{"compound": "Cu₂BaPAs", "space_group": "I4mm, #107", "system": "tin at the arsenic position, 1-in-5 replacement", "method": "DFT-PBEsol", "lattice constant a [Å]": 4.124, "lattice constant c [Å]": 11.52, "mean distance from the doped site to its 4 nearest neighbours [Å]": 2.614, "change in volume per atom [%]": 1.404}
{"compound": "cubic PbCsBr₃", "space_group": "Pm-3m, #221", "method": "HSE06@PBE", "calculated band gap [eV]": 2.14}
{"compound": "As₂Se₃", "space_group": "C2/m, #12", "method": "HSE06@PBE", "calculated widest gap near the Fermi level [eV]": 1.140, "calculated gap between filled and empty levels [eV]": 1.140, "expt.": "As2Se3 (P21/c): band gap 1.99 eV (an indirect gap, at 10 K, by electroabsorption, on a single crystal)"}
{"compound": "Al₂GaPAs₂", "space_group": "Cm, #8", "system": "neutral phosphorus on the gallium site, pure-element reservoirs, 36-atom supercell", "method": "MACE-MPA-0+D3(BJ) (machine-learned potential)", "formation energy [eV]": 1.73}
{"compound": "Al₃GaN₄", "space_group": "Pm, #6", "system": "oxygen at the nitrogen position (site 2 of 4), 1-in-16 replacement", "method": "DFT (r2SCAN)", "lattice constant a [Å]": 5.068, "lattice constant b [Å]": 3.108, "lattice constant c [Å]": 5.440, "mean distance from the doped site to its 4 nearest neighbours [Å]": 1.980, "change in volume per atom [%]": 0.602}
{"compound": "NaCl-type SnSe", "system": "germanium at the tin position, 1-in-16 replacement", "method": "B3LYP", "remark": "doubtful: the k-points may have missed a band edge, or a crossing of bands", "calculated gap between filled and empty levels [eV]": 0.019}
{"compound": "t-HfO₂", "system": "(100) surface plane, slab thickness = 3.6 Å", "method": "vdW-DF-cx", "ionization potential [eV]": 6.19}
{"compound": "WMoSe4", "space_group": "C2/m", "system": "sheet, 2 layers", "method": "PBE+D3(BJ)", "cleavage energy [J/m²]": 0.59}
{"compound": "AlNi", "space_group": "P2₁3, #198", "method": "EAM (force field)", "volume [Å³ per atom]": 12.0, "expt.": "AlNi (Pm-3m): volume 11.96 Å³/atom (diffraction)"}
{"compound": "BaSrMn2O6", "space_group": "P-6m2", "method": "LDA+U", "remark": "not the ground state", "largest spin moment on one atom [μB]": 2.942}
{"compound": "SnHfS₄", "space_group": "P2₁, #4", "system": "(100) surface plane, slab thickness = 18.6 Å", "method": "DFT (r2SCAN)", "electron affinity [eV]": 5.88}
{"compound": "In3GaSe3S", "system": "Pb substituting for In (next to 1 In and 3 Se) in a sheet, 16.7% Pb", "method": "r2SCAN+rVV10", "calculated widest gap near the Fermi level [eV]": 0.958, "calculated gap between filled and empty levels [eV]": 0.000}